{"formula": "ordered GeS0.25Se0.75", "sg": "Pm", "case": "(001) plane strained biaxially by -3%", "xc": "rev-vdW-DF2", "cell volume per atom [Å³ per atom]": 21.7}
{"formula": "TaZr", "sg": "Cmmm", "xc": "GGA-PBEsol", "cell volume per atom [Å³ per atom]": 19.4}
{"formula": "ordered Zr0.5Ti0.5TaSi2", "sg": "Pmmm", "case": "4.5 GPa", "xc": "PET-OMat-S (machine-learned potential)", "cell volume per atom [Å³ per atom]": 15.7}
{"formula": "ordered Li3Cd0.5Zn0.5", "sg": "R-3m", "case": "(0001) plane strained biaxially by -1.2%", "xc": "GGA-PBEsol", "cell volume per atom [Å³ per atom]": 16.5}
{"formula": "NbCo2Al", "sg": "P4/mmm", "xc": "PW91", "cell volume per atom [Å³ per atom]": 13.2}
{"formula": "HgCo4Mn2Ge", "sg": "R-3m", "xc": "GGA-PBE", "cell volume per atom [Å³ per atom]": 12.6}
{"formula": "GeSi3O8", "sg": "C2", "case": "+1% biaxial strain in the (100) plane", "xc": "rigid-ion Morse (force field)", "cell volume per atom [Å³ per atom]": 14.8}
{"formula": "SnZnCs6S6", "sg": "Cm", "case": "(100) plane strained biaxially by -2.4%", "xc": "GGA-PBEsol", "cell volume per atom [Å³ per atom]": 34.4}
{"formula": "Hf3Ti2Zr2Si5", "sg": "C2", "xc": "r²SCAN", "cell volume per atom [Å³ per atom]": 17.6}
{"formula": "ordered Si0.5Ge0.5", "sg": "Cm", "case": "(010) plane strained biaxially by -1.6%", "xc": "r²SCAN", "cell volume per atom [Å³ per atom]": 20.9}
{"formula": "α-quartz SiO2", "sg": "P3121", "case": "(0001) plane strained biaxially by -1%", "xc": "GGA-PBEsol", "cell volume per atom [Å³ per atom]": 12.7, "expt.": "unstrained SiO2 (P3121): volume = 12.58 Å³/atom (diffraction)"}
{"formula": "Ni3PtGe2Si2", "sg": "Pm", "case": "(100) plane strained biaxially by +1.2%", "xc": "GGA-PBEsol", "cell volume per atom [Å³ per atom]": 13.4}
{"formula": "SrMg4Si3", "sg": "P4/mmm", "xc": "GGA-PBEsol", "cell volume per atom [Å³ per atom]": 21.7}
{"formula": "NiAs-type CrTe", "case": "(0001) plane strained biaxially by -1%", "xc": "GGA-PBE", "remark": "not the ground state", "cell volume per atom [Å³ per atom]": 22.2, "expt.": "unstrained CrTe (P63/mmc): volume = 21.31 Å³/atom (diffraction)"}
{"formula": "La2CH2", "sg": "I-4m2", "case": "2 GPa", "xc": "r²SCAN", "cell volume per atom [Å³ per atom]": 24.7}
{"formula": "Fe3Mn", "sg": "P-6m2", "xc": "SevenNet-0 (machine-learned potential)", "cell volume per atom [Å³ per atom]": 10.8}
{"formula": "HfSi5N8", "sg": "Pm", "xc": "GGA-PBEsol", "cell volume per atom [Å³ per atom]": 11.4}
{"formula": "TiVO4", "sg": "Pnc2", "case": "-2% uniaxial strain along [001]", "xc": "PET-OMat-S (machine-learned potential)", "cell volume per atom [Å³ per atom]": 10.3}
{"formula": "Mo3Co2Ni", "sg": "Cmmm", "xc": "PET-OMat-S (machine-learned potential)", "cell volume per atom [Å³ per atom]": 13.0}
{"formula": "GePb2O6", "sg": "C222", "xc": "GGA-PBE", "remark": "doubtful", "cell volume per atom [Å³ per atom]": 22.7}
{"formula": "ordered CaHf0.5Zr0.5O3", "sg": "Fm-3m", "case": "3 GPa", "xc": "GGA-PBEsol", "cell volume per atom [Å³ per atom]": 13.4}
{"formula": "bcc Ta", "xc": "GGA-PBE", "cell volume per atom [Å³ per atom]": 18.3, "expt.": "volume = 18.06 Å³/atom (diffraction)"}
{"formula": "HfTiFe2H2", "sg": "Amm2", "case": "-1.6% biaxial strain in the (001) plane", "xc": "PET-OMat-S (machine-learned potential)", "cell volume per atom [Å³ per atom]": 10.2}
{"formula": "CuCs2F6", "sg": "Fm-3m", "xc": "MACE-MPA-0 (machine-learned potential)", "cell volume per atom [Å³ per atom]": 23.1, "expt.": "volume = 19.41 Å³/atom (diffraction)"}